DFT results

Task: estimate the rVV10 result for a sheet of GeSc2Se2Te2.
Answer: mean nearest-neighbour (NN) spacing 2.734 Å, thickness d from the bottommost to the topmost atom 11.20 Å, a 4.022 Å, lattice parameter b 6.947 Å and avg. NN distance at the Sc site (6 neighbors) 2.900 Å

Q: What does WC give for Ta<sub>6</sub>NbC<sub>7</sub> (R-3m) (under 12 GPa pressure)?
A: The N(E) within ~0.4 eV of E<sub>F</sub> is 0.309 states/eV per atom.

Q: What does GW (G₀W₀@PBE) give for zinc-blende ZnS?
A: The calculated minimum direct band gap is 3.337 eV.
When it is measured, the band gap is 3.6 eV (sphalerite).

Task: estimate the DFT-PBEsol result for Al<sub>4</sub>SbPAs<sub>2</sub> (Pm) (-0.75% [001] uniaxial strain).
Answer: lowest optical phonon frequency at Γ (imaginary shown as negative) 52.41 1/cm

Task: estimate the DFT-PBEsol result for SrGa2S4 (Cccm) (on the lattice of CaGa2S4).
Answer: mean nearest-neighbour (NN) spacing 2.377 Å and avg. NN distance at the Sr site (8 neighbors) 2.995 Å

Q: What does PET-MAD-S 1.6 (machine-learned potential) give for B2 cobalt aluminide (Pm-3m) (+0.5% (110) biaxial strain)?
A: The lowest optical phonon frequency at Γ (imaginary shown as negative) is 344.4 1/cm.

Q: What does PET-OMat-S (machine-learned potential) give for 8H-silicon carbide (-1.5% (10-10) biaxial strain)?
A: The volume is 10.2 Å^3/atom.
Measurements on unstrained SiC (8-layer polytype, P63mc) find a volume of 10.34 Å³/atom (diffraction).

Task: estimate the DFT-PBEsol result for AuVO<sub>2</sub> (R-3m) (FM state).
Answer: net spin moment 0.25 μ_B/atom

Task: estimate the DFT-PBEsol result for Mg2GeSiO6 (R3).
Answer: a 4.872 Å, c lattice constant 13.67 Å, crystallographic density D<sub>x</sub> 4.349 g cm⁻³ and mean nearest-neighbour (NN) spacing 1.859 Å

Task: estimate the rev-vdW-DF2 result for Zr2Ti2NbN5 (C2/m) (-1% biaxial strain in the (001) plane).
Answer: volume 10.7 Å^3/atom

Task: estimate the SevenNet-l3i5 (machine-learned potential) result for Mg<sub>4</sub>Cd<sub>3</sub>O<sub>7</sub> (R-3m).
Answer: Hill shear modulus 65.02 GPa, modulus of elasticity (Hill average) 170.0 GPa, second-order elastic constant C<sub>11</sub> 228.6 GPa, second-order elastic constant C<sub>12</sub> 101.2 GPa, second-order elastic constant C<sub>13</sub> 97.06 GPa and second-order elastic constant C<sub>33</sub> 278.1 GPa

Q: What does HSE06@PBE give for ordered Mg<sub>0.5</sub>Zn<sub>0.5</sub>O (Pmn2<sub>1</sub>) (+2% (001) biaxial strain)?
A: The calculated electronic band gap is 3.66 eV.
In the lab, Mg0.5Zn0.5O (alloy) shows a band gap of 4.5 eV (film, metastable solid solution).